Computed values

DFT (r2SCAN) run on monoclinic gold monosulfide (space group P21/c) finished: ρ_calc = 9.129 g/cm^3, nearest-neighbor distance averaged over all atoms = 2.331 Å, cell length a = 6.444 Å, length of lattice vector b = 4.359 Å, cell parameter along the c axis = 6.487 Å, ∠(a, c) of the conventional cell = 113.9 deg
PET-OMAD-S (machine-learned potential) run on orthorhombic Ni4Ru3Al (space group Pmmm), -1.5% isotropic strain within the (001) plane finished: elastic strain energy = 5.983 meV per atom, mean in-plane normal stress in the tension-positive convention = -5.542 GPa
PBEsol+DMFT run on orthorhombic Ba2CoAuN2 (space group Pmmm), using the Ba2CoCuN2 cell parameters finished: largest persistent d-electron local moment in the paramagnet = 1.681 μ_B, highest instantaneous on-site magnetic moment of the d electrons = 1.992 μ_B
rev-vdW-DF2 run on Ge2SeTe, freestanding sheet finished: cell length a = 4.088 Å, length of lattice vector b = 4.289 Å, nearest-neighbor distance averaged over all atoms = 2.653 Å, vertical distance between the top and bottom atoms = 8.763 Å
vdW-DF-C09 run on monoclinic TiTaSe4 (space group C2/m), using the HfTaSe4 cell parameters finished: calculated energy gap = 0.00 eV
DFT (r2SCAN) run on cubic SnNi3S4 (space group P-43m) finished: D(E) averaged from about 0.2 eV below to about 0.2 eV above EF = 0.871 states/eV per atom, Hill-averaged shear modulus GH = 24.70 GPa, aggregate Young's modulus Y (VRH) = 64.32 GPa, elastic tensor component C11 = 92.96 GPa, elastic tensor component C12 = 34.71 GPa, elastic tensor component C44 = 22.13 GPa
PET-OMat-S (machine-learned potential) run on monoclinic Li3NiH6 (space group C2/m) finished: formation energy = -0.25 eV atom⁻¹
MS2 run on tetragonal BaMnAs (space group P4/nmm), using the BaMnP cell parameters finished: magnetic moment per atom = 0.63 μ_B/atom
rev-vdW-DF2 run on orthorhombic Bi2S2Te (space group Immm) finished: average volume per atom = 33.9 Å³ per atom
DFT (LDA) run on tetragonal lead selenide (space group I4/mmm) finished: incompressibility = 59 GPa; vs experiment: PbSe (cubic, Fm-3m): bulk modulus 54 GPa (from elastic constants)
hybrid DFT (HSE06) run on monoclinic Li2MgI4 (space group P2/m) finished: calculated energy gap = 3.36 eV
DFT (r2SCAN) run on cubic Cs2KInF6 (space group Fm-3m), using the Cs2KNiF6 cell parameters finished: incompressibility = 71 GPa
hybrid DFT (HSE06) run on rhombohedral Fe5Co2Ni (space group R3m) finished: calculated energy gap = 0.00 eV
r2SCAN+rVV10 run on orthorhombic SnC6Si (space group Amm2) finished: distance from tin to the furthest atom in its first coordination sphere = 2.214 Å
SOGGA run on PbSnGePAs (space group P1), on the lattice of CdSnGePAs finished: D(E) averaged from about 0.2 eV below to about 0.2 eV above EF = 0.396 states/eV per atom
DFT-PBEsol run on Pd2B (space group Pnnm), +1.5% biaxial strain in the (001) plane finished: D(E) averaged from about 0.2 eV below to about 0.2 eV above EF = 0.270 states/eV per atom, elastic strain energy = 4.535 meV per atom, mean in-plane normal stress in the tension-positive convention = 3.877 GPa
r2SCAN+SOC run on hexagonal zinc polonide (space group P63mc), +3% isotropic strain within the (0001) plane finished: average volume per atom = 33.5 Å³ per atom; vs experiment: unstrained ZnPo (F-43m): volume 31.39 Å³/atom (diffraction)
LDA (VWN) run on cubic CdSnBi2 (space group Fm-3m), at p = 1.5 GPa finished: D(E) averaged from about 0.2 eV below to about 0.2 eV above EF = 0.581 states/eV per atom, Fermi-surface average of vF = 8.550 10⁵ m/s
RS-DDH run on tetragonal barium zirconium selenide (space group I4/mcm) finished: calculated Eg (direct) = 1.203 eV
SevenNet-l3i5 (machine-learned potential) run on tetragonal TaCo4Al3 (space group I4/mmm) finished: formation energy = -0.55 eV atom⁻¹
DFT-PBEsol run on tetragonal Ta2Mo5 (space group I4/mmm) finished: formation energy = -0.15 eV atom⁻¹
DFT (r2SCAN) run on orthorhombic Cu2InSn (space group Cmmm) finished: cell length a = 5.970 Å, length of lattice vector b = 7.842 Å, cell parameter along the c axis = 3.019 Å, ρ_calc = 8.473 g/cm^3, nearest-neighbor distance averaged over all atoms = 2.890 Å
DFT (r2SCAN) run on Ba2RuFeO6 (space group P4/mmm), P4/mmm order with 33% unlike pairs finished: ρ_calc = 6.790 g/cm^3, nearest-neighbor distance averaged over all atoms = 2.140 Å
DFT (r2SCAN) run on orthorhombic Ti4C3O (space group Cmmm) finished: average volume per atom = 10.0 Å³ per atom